DFT results

Task: estimate the r2SCAN meta-GGA result for Ca2Ir2P (C2/c).
Answer: density of states at the Fermi level 0.29 per eV per atom

When S (orthorhombic, Fddd) is measured, the band gap is 2.6 eV.
Q: What does HSE06 hybrid DFT give for orthorhombic S (Fddd)?
A: The theoretical energy gap is 2.58 eV.

Q: What does r2SCAN meta-GGA give for tetragonal Ga12 Pd1 Y3 (P4/mmm)?
A: The unscreened Drude plasma energy is 4.81 eV, the smallest principal Drude plasma energy ħω_p is 3.73 eV, the ħω of the lowest plasmon is 14.09 eV, the plasmonic figure of merit −ε′/ε″ at 633 nm is 0.45, the absorptance averaged over the solar spectrum in the opaque limit is 29 % and the luminous transmittance T_lum for a 10 nm thin film is 14 %.

Task: estimate the r2SCAN meta-GGA result for hexagonal Hf1 Si1 Zr1 (P-62m).
Answer: avg. Bader vol. (Hf) 17.1 Å³, avg. Bader vol. (Zr) 16.6 Å³ and avg. Bader vol. (Si) 24.2 Å³

Task: estimate the r2SCAN+rVV10 result for monoclinic Ca5 Mg1 Se6 (C2/m).
Answer: E(VB) − E(VB−1) 0.00 eV

Q: What does r2SCAN meta-GGA give for cubic Co16 Ni13 (I-43m)?
A: The density of states at the Fermi level is 0.79 per eV per atom.

Task: estimate the r2SCAN+rVV10 result for monoclinic I5 Sr5 Tl1 (C2/m).
Answer: average volume per atom 42.9 Å³ per atom

Task: estimate the r2SCAN+U result for triclinic Fe2 Hf1 O6 Sn1 (P1).
Answer: avg. Bader vol. (Fe) 10.0 Å³, avg. Bader vol. (Hf) 10.0 Å³, avg. Bader vol. (Sn) 9.9 Å³ and avg. Bader vol. (O) 12.8 Å³

Q: What does r2SCAN shifted to the HSE06 gap give for monoclinic Ag1 B4 F1 O6 (C2)?
A: The energy at which direct absorption first reaches 1 per micrometre is 6.22 eV, the theoretical excess of the optical onset over the energy gap is 0.72 eV, the energy at which direct absorption first reaches 10 per micrometre is 8.19 eV, the absorption coefficient at 589 nm from direct transitions is 0.00 per μm and the ideal PCE at 0.5 μm absorber thickness (direct transitions only) is 0.0 %.

Task: estimate the r2SCAN meta-GGA result for HfTi3Mn8 (P3m1).
Answer: single-crystal elastic constant C11 214 GPa, single-crystal elastic constant C12 21.6 GPa, single-crystal elastic constant C13 24.6 GPa, single-crystal elastic constant C33 221 GPa, single-crystal elastic constant C44 86.1 GPa and single-crystal elastic constant C14 0.6 GPa

Task: estimate the r2SCAN meta-GGA result for monoclinic Cu4 Ni1 Zn3 (C2/m).
Answer: imaginary part of the interband dielectric function at 0.5 eV 71, imaginary part of the interband dielectric function at 0.75 eV 39, imaginary part of the interband dielectric function at 1 eV 33, imaginary part of the interband dielectric function at 1.25 eV 32, imaginary part of the interband dielectric function at 1.5 eV 29 and imaginary part of the interband dielectric function at 2 eV 17

Task: estimate the r2SCAN meta-GGA result for tetragonal Ba1 Ir2 Sn2 (P4/nmm).
Answer: absorption cross section per particle volume (C_abs/V) for a small sphere immersed in water, 400 to 700 nm 23 μm²/μm³ and absorption cross section per particle volume (C_abs/V) for a small sphere immersed in water, 700 to 1350 nm 5.9 μm²/μm³

As measured, Cu3 S3 Sb1 (I-43m) has a volume of 19.51 Å³/atom (diffraction).
Q: What does r2SCAN meta-GGA give for monoclinic Cu3 S3 Sb1 (P2_1/c)?
A: The average volume per atom is 19.0 Å³ per atom.

Q: What does HSE06 hybrid DFT give for Na2BSO4F3 (P-1)?
A: The theoretical energy gap is 8.03 eV.

Task: estimate the r2SCAN+rVV10 result for C9H11BrN2O3 (P-1).
Answer: single-crystal elastic constant C45 1.9 GPa, single-crystal elastic constant C46 0.4 GPa and single-crystal elastic constant C56 0.8 GPa

Task: estimate the r2SCAN+rVV10 result for monoclinic Cl3 K1 Na1 Rb1 (P2_1/m).
Answer: ΔHf -2.21 eV atom⁻¹

Q: What does r2SCAN+U give for MnPdTeO6 (P-31c)?
A: The average volume per atom is 11.7 Å³ per atom.

Q: What does r2SCAN meta-GGA give for triclinic H1 O5 P1 Zn2 (P-1)?
A: The 3d orbital population per Zn atom (occupied states) is 10, the normalized first moment of the occupied Zn 3d projected density of states about the VBM is -4.03 eV, the 1s orbital population per H atom (occupied states) is 0.3, the normalized first moment of the occupied H 1s projected density of states about the VBM is -6.01 eV, the 3p orbital population per P atom (occupied states) is 1.0 and the normalized first moment of the occupied P 3p projected density of states about the VBM is -5.30 eV.

Q: What does HSE06 hybrid DFT give for orthorhombic Nb1 Pt1 Se5 (Cmcm)?
A: The theoretical energy gap is 0.00 eV.

Task: estimate the r2SCAN+rVV10 result for orthorhombic Cs1 Gd1 Mn1 S3 (Cmcm).
Answer: magnetization M 0.00 μB/atom

Task: estimate the r2SCAN+rVV10 result for monoclinic Ag1 Ba12 Pt5 (C2/m).
Answer: Bader partial charge averaged over Ba sites 0.85 e, Bader partial charge averaged over Pt sites -1.77 e and Bader partial charge averaged over Ag sites -1.36 e

Q: What does r2SCAN meta-GGA give for ScZrAsP (P4/mmm)?
A: The real part of the dielectric function at 633 nm is 5.0 and the imaginary part of the relative permittivity at 633 nm is 9.0.

Task: estimate the r2SCAN shifted to the HSE06 gap result for orthorhombic B4 Hg1 O7 (Pmn2_1).
Answer: energy at which direct absorption first reaches 1 per micrometre 3.94 eV, theoretical excess of the optical onset over the energy gap 0.39 eV, energy at which direct absorption first reaches 10 per micrometre 4.14 eV, absorption coefficient at 589 nm from direct transitions 0.00 per μm and ideal PCE at 0.5 μm absorber thickness (direct transitions only) 0.1 %

Q: What does r2SCAN meta-GGA give for monoclinic La4 Mg3 Rh2 (P2/m)?
A: The bulk resistivity times mean free path along the axis where the product is largest is 45.5 ×10⁻¹⁶ Ω m².

Q: What does r2SCAN meta-GGA give for La4Pd12In (Im-3m)?
A: The absorption cross section per particle volume (C_abs/V) for a small sphere immersed in water, 400 to 700 nm is 12 μm²/μm³ and the absorption cross section per particle volume (C_abs/V) for a small sphere immersed in water, 700 to 1350 nm is 6.2 μm²/μm³.

Q: What does r2SCAN+U give for trigonal Ca1 F6 K1 Mo1 (P-31c)?
A: The VBM offset between the two spin channels is 3.16 eV and the energy of the other spin channel's band edge above the conduction band minimum is 0.21 eV.

Task: estimate the r2SCAN+rVV10 result for monoclinic In1 Te5 Y6 (C2/m).
Answer: ΔHf -1.44 eV atom⁻¹

Task: estimate the r2SCAN meta-GGA result for Ca3AgSi3 (C2/m).
Answer: color coordinate L* 71, a* value 0.00, CIELAB b* -5 and chroma in the CIE L*a*b* colour space 5

Task: estimate the r2SCAN+rVV10 result for monoclinic O8 Os2 Sr1 (C2/m).
Answer: density of states at the Fermi energy including spin-orbit interaction 0.49 per eV per atom

Q: What does r2SCAN+rVV10 give for monoclinic Al1 Cs1 Po2 (C2/c)?
A: The energy above the convex hull is 0.0 meV/atom, the E_coh per atom is 3.12 eV atom⁻¹, the volumetric mass density is 5.70 g/cm3 and the formation enthalpy with spin-orbit coupling is -0.667 eV atom⁻¹.

Q: What does r2SCAN meta-GGA give for rhombohedral La6CmO12 (R-3)?
A: The M_tot is 4 μB per formula unit and the μ0M is 0.15 T.

Task: estimate the r2SCAN meta-GGA result for monoclinic Mg5 Sn6 (C2/m).
Answer: density of states at the Fermi level 0.37 per eV per atom